Simulation summary

Compound	Space group	Case	Functional	Remark	Result	experimental value
Yb3InC	Pm-3m	Mg substituting for In, 1 in 8	hybrid DFT (HSE06)	doubtful	density of states N(E) averaged over approximately EF ± 0.4 eV 1.184 states/eV per atom	-
Pd15AuIn4	#123	neutral point defect V_Pd (site 1 of 6), 40-atom cell	r2SCAN+rVV10	-	density of states N(E) averaged over approximately EF ± 0.4 eV 0.723 states/eV per atom	-
LuSi2NbO8	I-4	neutral Si vacancy (site 2 of 2), 48-atom cell	hybrid DFT (HSE06)	doubtful	calculated maximum bandgap in the neighbourhood of the Fermi energy 2.482 eV	-
Ca2CdI6	#12	2D form, 1 layer	HSE06+D3	-	average nearest-neighbor distance 3.075 Å; vertical height h between the lowest and highest atoms 3.575 Å; a-axis length 4.425 Å; unit cell dimension b 23.06 Å	-
HfPd3Al2	#164	point defect Au_Pd (next to 7 Al, 1 Hf and 6 Pd), 1 in 18	r2SCAN-L	-	density of states N(E) averaged over approximately EF ± 0.4 eV 0.457 states/eV per atom	-
AlB4N5	#1	-	DFT (r2SCAN)	-	a-axis length 6.514 Å; unit cell dimension b 7.990 Å; c 8.017 Å	-
PbHfO3	R-3c	-	hybrid DFT (HSE06)	-	calculated band gap Eg 3.83 eV	PbHfO3 (perovskite, Pbam): band gap = 3.4 eV (optical measurement)
IrZn8	-	(100) film, about 8 Å thick ({110} on the underlying cubic axes)	hybrid DFT (HSE06)	-	calculated band gap Eg 0.00 eV	-